Calculations on AgAlSe₂ (silver aluminum diselenide) (space group P4̄m2) with HSE06 yield an average volume per atom of 24.8 Å3/atom. Experimentally, AgAlSe2 (I-42d) has a volume of 23.83 Å³/atom (diffraction).
Calculations on cinnabar-type mercury oxide (+3% equibiaxial strain in (112̄0)) with rVV10 yield an average volume per atom of 17.7 Å3/atom. In the lab, unstrained HgO (Imm2) shows a volume of 16.13 Å³/atom (diffraction).
With PET-OMat-S (machine-learned potential), we obtain for ScMn5 (space group F-43m) (remark: not the ground state) an average volume per atom of 12.8 Å3/atom.
Calculations on α-VIr (space group Cmmm) (-1.2% uniaxial strain along [010]) with SG4 yield an average volume per atom of 13.3 Å3/atom. When unstrained VIr (Cmmm) is measured, the volume is 13.67 Å³/atom (diffraction).
Calculations on Al₉Mo₂Ti (space group Fmmm) with PBEsol yield an average volume per atom of 15.0 Å3/atom.
Calculations on Sr₂V₂O₇ (strontium pyrovanadate) (space group C2/m) with rev-vdW-DF2 yield an average volume per atom of 16.5 Å3/atom. In the lab, Sr2V2O7 (P41) shows a volume of 14.50 Å³/atom (diffraction).
Calculations on Ga2SiTe (space group I-42d) with PBEsol+D3 yield an average volume per atom of 25.3 Å3/atom.
With MACE-MPA-0 (machine-learned potential), we obtain for hexagonal vanadium diboride (uniaxial strain ∥ [0001]: +1.5%) an average volume per atom of 7.9 Å3/atom. Measurements on unstrained VB2 (P6/mmm) find a volume of 7.93 Å³/atom (295 K, diffraction).
With SOGGA, we obtain for Ta2Zr2CN (space group P3m1) an average volume per atom of 14.6 Å3/atom.
Calculations on PtTa₅ (space group Cmmm) with HSE06 yield an average volume per atom of 17.4 Å3/atom.
With PET-OMAD-S (machine-learned potential), we obtain for wurtzite CdSe (space group P63mc) (+0.8% biaxial strain in the (11-20) plane) an average volume per atom of 28.3 Å3/atom. Measurements on unstrained CdSe (P63mc) find a volume of 28.05 Å³/atom (diffraction).
With PET-OMat-S (machine-learned potential), we obtain for PbSrCl₄ (space group R3̄m) (superlattice period 1 + 1) an average volume per atom of 29.2 Å3/atom.